NaSc₅Ni₄Bi₄Te₂ (space group P3m1), temperature: 300
functional: HSE06
remark: k-mesh untested
phonon thermal conductivity in the direction of highest conductivity at 300 K from HSE06 Boltzmann transport calculations: 4.22 W m⁻¹ K⁻¹
isotopically pure mean κL at 300 K (HSE06, BTE): 3.11 W m⁻¹ K⁻¹
BTE-calculated a-axis lattice thermal conductivity κL at T = 300 K at the HSE06 level: 4.22 W m⁻¹ K⁻¹
BTE-calculated LTC along the b axis at 300 K using HSE06: 4.22 W m⁻¹ K⁻¹
HSE06 κph(300 K) along the crystallographic c axis from the Peierls–Boltzmann equation: 0.77 W m⁻¹ K⁻¹

LiGa₂AsSe₂ (space group I-4m2), temperature: 300
functional: HSE06
phonon thermal conductivity in the direction of highest conductivity at 300 K from HSE06 Boltzmann transport calculations: 22.63 W m⁻¹ K⁻¹
isotopically pure mean κL at 300 K (HSE06, BTE): 18.42 W m⁻¹ K⁻¹
4-phonon scattering normalised by total scattering for heat-transporting modes at 300 K (phonon Boltzmann equation, HSE06 hybrid DFT): 13.0 %
phonon MFP at 50% of cumulative κL at 300 K from the HSE06 Boltzmann transport equation: 129.5 nm
BTE-calculated a-axis lattice thermal conductivity κL at T = 300 K at the HSE06 level: 22.63 W m⁻¹ K⁻¹
BTE-calculated LTC along the b axis at 300 K using HSE06: 22.63 W m⁻¹ K⁻¹

Be₂NiO₃ (space group P-4m2), temperature: 300
functional: HSE06
phonon thermal conductivity in the direction of highest conductivity at 300 K from HSE06 Boltzmann transport calculations: 151.57 W m⁻¹ K⁻¹
isotopically pure mean κL at 300 K (HSE06, BTE): 127.63 W m⁻¹ K⁻¹
4-phonon scattering normalised by total scattering for heat-transporting modes at 300 K (phonon Boltzmann equation, HSE06 hybrid DFT): 2.8 %
phonon MFP at 50% of cumulative κL at 300 K from the HSE06 Boltzmann transport equation: 81.7 nm
BTE-calculated a-axis lattice thermal conductivity κL at T = 300 K at the HSE06 level: 151.57 W m⁻¹ K⁻¹
BTE-calculated LTC along the b axis at 300 K using HSE06: 151.57 W m⁻¹ K⁻¹

BaSnTeO₆ (space group P312)
functional: HSE06
phonon thermal conductivity in the direction of highest conductivity at 300 K from HSE06 Boltzmann transport calculations: 8.31 W m⁻¹ K⁻¹

Y₅NbMo₂O₁₆ (space group P2/c), temperature: 300
functional: HSE06
phonon thermal conductivity in the direction of highest conductivity at 300 K from HSE06 Boltzmann transport calculations: 2.45 W m⁻¹ K⁻¹
isotopically pure mean κL at 300 K (HSE06, BTE): 1.95 W m⁻¹ K⁻¹
4-phonon scattering normalised by total scattering for heat-transporting modes at 300 K (phonon Boltzmann equation, HSE06 hybrid DFT): 7.0 %
phonon MFP at 50% of cumulative κL at 300 K from the HSE06 Boltzmann transport equation: 7.0 nm
BTE-calculated a-axis lattice thermal conductivity κL at T = 300 K at the HSE06 level: 2.03 W m⁻¹ K⁻¹
BTE-calculated LTC along the b axis at 300 K using HSE06: 1.62 W m⁻¹ K⁻¹

Sc4C3 (space group I-43d)
functional: HSE06
phonon thermal conductivity in the direction of highest conductivity at 300 K from HSE06 Boltzmann transport calculations: 11.79 W m⁻¹ K⁻¹

ordered Ga₀.₇₅Al₀.₂₅N (space group I-42m), temperature: 300
functional: HSE06
phonon thermal conductivity in the direction of highest conductivity at 300 K from HSE06 Boltzmann transport calculations: 124.08 W m⁻¹ K⁻¹
isotopically pure mean κL at 300 K (HSE06, BTE): 134.33 W m⁻¹ K⁻¹
4-phonon scattering normalised by total scattering for heat-transporting modes at 300 K (phonon Boltzmann equation, HSE06 hybrid DFT): 2.5 %
phonon MFP at 50% of cumulative κL at 300 K from the HSE06 Boltzmann transport equation: 388.9 nm
BTE-calculated a-axis lattice thermal conductivity κL at T = 300 K at the HSE06 level: 124.08 W m⁻¹ K⁻¹
BTE-calculated LTC along the b axis at 300 K using HSE06: 124.08 W m⁻¹ K⁻¹

β′-molybdenum trioxide (space group P2₁/c)
functional: HSE06
phonon thermal conductivity in the direction of highest conductivity at 300 K from HSE06 Boltzmann transport calculations: 7.51 W m⁻¹ K⁻¹

WBO₃ (space group R-3c), temperature: 300
functional: HSE06
remark: without scattering by spins
phonon thermal conductivity in the direction of highest conductivity at 300 K from HSE06 Boltzmann transport calculations: 28.73 W m⁻¹ K⁻¹
isotopically pure mean κL at 300 K (HSE06, BTE): 29.12 W m⁻¹ K⁻¹
BTE-calculated a-axis lattice thermal conductivity κL at T = 300 K at the HSE06 level: 28.73 W m⁻¹ K⁻¹
BTE-calculated LTC along the b axis at 300 K using HSE06: 28.73 W m⁻¹ K⁻¹
HSE06 κph(300 K) along the crystallographic c axis from the Peierls–Boltzmann equation: 28.31 W m⁻¹ K⁻¹

Mg₃Sb₂ (magnesium antimonide) (space group P-3m1), temperature: 300
functional: HSE06
phonon thermal conductivity in the direction of highest conductivity at 300 K from HSE06 Boltzmann transport calculations: 1.42 W m⁻¹ K⁻¹
isotopically pure mean κL at 300 K (HSE06, BTE): 1.38 W m⁻¹ K⁻¹
4-phonon scattering normalised by total scattering for heat-transporting modes at 300 K (phonon Boltzmann equation, HSE06 hybrid DFT): 16.3 %
phonon MFP at 50% of cumulative κL at 300 K from the HSE06 Boltzmann transport equation: 6.4 nm
BTE-calculated a-axis lattice thermal conductivity κL at T = 300 K at the HSE06 level: 1.34 W m⁻¹ K⁻¹
BTE-calculated LTC along the b axis at 300 K using HSE06: 1.34 W m⁻¹ K⁻¹
experiment: thermal conductivity 1.55 W/(m K) (single crystal, in the basal plane, steady state below 300 K)

AgCuGa₂Te₂Se₂ (space group C2), temperature: 300
functional: HSE06
phonon thermal conductivity in the direction of highest conductivity at 300 K from HSE06 Boltzmann transport calculations: 2.32 W m⁻¹ K⁻¹
isotopically pure mean κL at 300 K (HSE06, BTE): 2.07 W m⁻¹ K⁻¹
4-phonon scattering normalised by total scattering for heat-transporting modes at 300 K (phonon Boltzmann equation, HSE06 hybrid DFT): 17.1 %
phonon MFP at 50% of cumulative κL at 300 K from the HSE06 Boltzmann transport equation: 90.7 nm
BTE-calculated a-axis lattice thermal conductivity κL at T = 300 K at the HSE06 level: 1.87 W m⁻¹ K⁻¹
BTE-calculated LTC along the b axis at 300 K using HSE06: 1.99 W m⁻¹ K⁻¹

YHf₃N₅ (space group Cmcm), temperature: 300
functional: HSE06
phonon thermal conductivity in the direction of highest conductivity at 300 K from HSE06 Boltzmann transport calculations: 22.24 W m⁻¹ K⁻¹
isotopically pure mean κL at 300 K (HSE06, BTE): 14.44 W m⁻¹ K⁻¹
4-phonon scattering normalised by total scattering for heat-transporting modes at 300 K (phonon Boltzmann equation, HSE06 hybrid DFT): 6.3 %
phonon MFP at 50% of cumulative κL at 300 K from the HSE06 Boltzmann transport equation: 30.3 nm
BTE-calculated a-axis lattice thermal conductivity κL at T = 300 K at the HSE06 level: 22.24 W m⁻¹ K⁻¹
BTE-calculated LTC along the b axis at 300 K using HSE06: 12.99 W m⁻¹ K⁻¹

ordered Ga₀.₂₅Al₀.₇₅N (space group R3m), temperature: 300, grain: 20
functional: HSE06
phonon thermal conductivity in the direction of highest conductivity at 300 K from HSE06 Boltzmann transport calculations: 168.87 W m⁻¹ K⁻¹
isotopically pure mean κL at 300 K (HSE06, BTE): 143.72 W m⁻¹ K⁻¹
4-phonon scattering normalised by total scattering for heat-transporting modes at 300 K (phonon Boltzmann equation, HSE06 hybrid DFT): 2.0 %
phonon MFP at 50% of cumulative κL at 300 K from the HSE06 Boltzmann transport equation: 154.0 nm
BTE-calculated a-axis lattice thermal conductivity κL at T = 300 K at the HSE06 level: 168.87 W m⁻¹ K⁻¹
BTE-calculated LTC along the b axis at 300 K using HSE06: 168.87 W m⁻¹ K⁻¹

Li₂NiGeO₄ (space group C2/m), temperature: 300
functional: HSE06
remark: without scattering by spins
phonon thermal conductivity in the direction of highest conductivity at 300 K from HSE06 Boltzmann transport calculations: 15.53 W m⁻¹ K⁻¹
isotopically pure mean κL at 300 K (HSE06, BTE): 11.61 W m⁻¹ K⁻¹
BTE-calculated a-axis lattice thermal conductivity κL at T = 300 K at the HSE06 level: 6.10 W m⁻¹ K⁻¹
BTE-calculated LTC along the b axis at 300 K using HSE06: 15.53 W m⁻¹ K⁻¹
HSE06 κph(300 K) along the crystallographic c axis from the Peierls–Boltzmann equation: 12.72 W m⁻¹ K⁻¹

MgGeN₂ (magnesium germanium nitride) (space group Pca2₁)
functional: HSE06
phonon thermal conductivity in the direction of highest conductivity at 300 K from HSE06 Boltzmann transport calculations: 50.44 W m⁻¹ K⁻¹

Pt₂SnO₆ (space group C2/m), temperature: 300
functional: HSE06
phonon thermal conductivity in the direction of highest conductivity at 300 K from HSE06 Boltzmann transport calculations: 113.25 W m⁻¹ K⁻¹
isotopically pure mean κL at 300 K (HSE06, BTE): 61.45 W m⁻¹ K⁻¹
4-phonon scattering normalised by total scattering for heat-transporting modes at 300 K (phonon Boltzmann equation, HSE06 hybrid DFT): 6.2 %
phonon MFP at 50% of cumulative κL at 300 K from the HSE06 Boltzmann transport equation: 127.0 nm
BTE-calculated a-axis lattice thermal conductivity κL at T = 300 K at the HSE06 level: 39.20 W m⁻¹ K⁻¹
BTE-calculated LTC along the b axis at 300 K using HSE06: 113.25 W m⁻¹ K⁻¹

CuRhO2 (space group P63/mmc), temperature: 300
functional: HSE06
phonon thermal conductivity in the direction of highest conductivity at 300 K from HSE06 Boltzmann transport calculations: 120.65 W m⁻¹ K⁻¹
isotopically pure mean κL at 300 K (HSE06, BTE): 123.73 W m⁻¹ K⁻¹
4-phonon scattering normalised by total scattering for heat-transporting modes at 300 K (phonon Boltzmann equation, HSE06 hybrid DFT): 9.0 %
phonon MFP at 50% of cumulative κL at 300 K from the HSE06 Boltzmann transport equation: 164.5 nm
BTE-calculated a-axis lattice thermal conductivity κL at T = 300 K at the HSE06 level: 120.65 W m⁻¹ K⁻¹
BTE-calculated LTC along the b axis at 300 K using HSE06: 120.65 W m⁻¹ K⁻¹

orthorhombic lead antimonate (space group Ima2), temperature: 300
functional: HSE06
phonon thermal conductivity in the direction of highest conductivity at 300 K from HSE06 Boltzmann transport calculations: 2.02 W m⁻¹ K⁻¹
isotopically pure mean κL at 300 K (HSE06, BTE): 1.75 W m⁻¹ K⁻¹
4-phonon scattering normalised by total scattering for heat-transporting modes at 300 K (phonon Boltzmann equation, HSE06 hybrid DFT): 17.3 %
phonon MFP at 50% of cumulative κL at 300 K from the HSE06 Boltzmann transport equation: 3.2 nm
BTE-calculated a-axis lattice thermal conductivity κL at T = 300 K at the HSE06 level: 2.02 W m⁻¹ K⁻¹
BTE-calculated LTC along the b axis at 300 K using HSE06: 1.57 W m⁻¹ K⁻¹

zincblende magnesium telluride, temperature: 300
functional: HSE06
phonon thermal conductivity in the direction of highest conductivity at 300 K from HSE06 Boltzmann transport calculations: 17.80 W m⁻¹ K⁻¹
isotopically pure mean κL at 300 K (HSE06, BTE): 18.76 W m⁻¹ K⁻¹
4-phonon scattering normalised by total scattering for heat-transporting modes at 300 K (phonon Boltzmann equation, HSE06 hybrid DFT): 19.2 %
phonon MFP at 50% of cumulative κL at 300 K from the HSE06 Boltzmann transport equation: 142.6 nm
BTE-calculated a-axis lattice thermal conductivity κL at T = 300 K at the HSE06 level: 17.80 W m⁻¹ K⁻¹
BTE-calculated LTC along the b axis at 300 K using HSE06: 17.80 W m⁻¹ K⁻¹

RbVTeO₆ (space group Ima2), temperature: 300
functional: HSE06
phonon thermal conductivity in the direction of highest conductivity at 300 K from HSE06 Boltzmann transport calculations: 2.61 W m⁻¹ K⁻¹
isotopically pure mean κL at 300 K (HSE06, BTE): 2.01 W m⁻¹ K⁻¹
4-phonon scattering normalised by total scattering for heat-transporting modes at 300 K (phonon Boltzmann equation, HSE06 hybrid DFT): 11.5 %
phonon MFP at 50% of cumulative κL at 300 K from the HSE06 Boltzmann transport equation: 2.7 nm
BTE-calculated a-axis lattice thermal conductivity κL at T = 300 K at the HSE06 level: 2.61 W m⁻¹ K⁻¹
BTE-calculated LTC along the b axis at 300 K using HSE06: 1.89 W m⁻¹ K⁻¹

Mg₆SiO₈ (space group Fm-3m), temperature: 300
functional: HSE06
phonon thermal conductivity in the direction of highest conductivity at 300 K from HSE06 Boltzmann transport calculations: 16.09 W m⁻¹ K⁻¹
isotopically pure mean κL at 300 K (HSE06, BTE): 16.59 W m⁻¹ K⁻¹
4-phonon scattering normalised by total scattering for heat-transporting modes at 300 K (phonon Boltzmann equation, HSE06 hybrid DFT): 3.4 %
phonon MFP at 50% of cumulative κL at 300 K from the HSE06 Boltzmann transport equation: 39.8 nm
BTE-calculated a-axis lattice thermal conductivity κL at T = 300 K at the HSE06 level: 16.09 W m⁻¹ K⁻¹
BTE-calculated LTC along the b axis at 300 K using HSE06: 16.09 W m⁻¹ K⁻¹

PtTiO₄ (space group Cmmm), temperature: 300
functional: HSE06
phonon thermal conductivity in the direction of highest conductivity at 300 K from HSE06 Boltzmann transport calculations: 41.96 W m⁻¹ K⁻¹
isotopically pure mean κL at 300 K (HSE06, BTE): 22.82 W m⁻¹ K⁻¹
4-phonon scattering normalised by total scattering for heat-transporting modes at 300 K (phonon Boltzmann equation, HSE06 hybrid DFT): 11.9 %
phonon MFP at 50% of cumulative κL at 300 K from the HSE06 Boltzmann transport equation: 48.9 nm
BTE-calculated a-axis lattice thermal conductivity κL at T = 300 K at the HSE06 level: 12.26 W m⁻¹ K⁻¹
BTE-calculated LTC along the b axis at 300 K using HSE06: 13.78 W m⁻¹ K⁻¹

Zn₄H₂SCl₄ (space group I-4), temperature: 300
functional: HSE06
phonon thermal conductivity in the direction of highest conductivity at 300 K from HSE06 Boltzmann transport calculations: 0.77 W m⁻¹ K⁻¹
isotopically pure mean κL at 300 K (HSE06, BTE): 0.65 W m⁻¹ K⁻¹
4-phonon scattering normalised by total scattering for heat-transporting modes at 300 K (phonon Boltzmann equation, HSE06 hybrid DFT): 42.7 %
phonon MFP at 50% of cumulative κL at 300 K from the HSE06 Boltzmann transport equation: 2.7 nm
BTE-calculated a-axis lattice thermal conductivity κL at T = 300 K at the HSE06 level: 0.77 W m⁻¹ K⁻¹
BTE-calculated LTC along the b axis at 300 K using HSE06: 0.77 W m⁻¹ K⁻¹

chalcopyrite zinc germanium arsenide (space group I-42d), temperature: 300
functional: HSE06
phonon thermal conductivity in the direction of highest conductivity at 300 K from HSE06 Boltzmann transport calculations: 20.06 W m⁻¹ K⁻¹
isotopically pure mean κL at 300 K (HSE06, BTE): 19.98 W m⁻¹ K⁻¹
4-phonon scattering normalised by total scattering for heat-transporting modes at 300 K (phonon Boltzmann equation, HSE06 hybrid DFT): 8.1 %
phonon MFP at 50% of cumulative κL at 300 K from the HSE06 Boltzmann transport equation: 233.2 nm
BTE-calculated a-axis lattice thermal conductivity κL at T = 300 K at the HSE06 level: 19.10 W m⁻¹ K⁻¹
BTE-calculated LTC along the b axis at 300 K using HSE06: 19.10 W m⁻¹ K⁻¹
experiment: thermal conductivity 11 W/(m K) (300 K)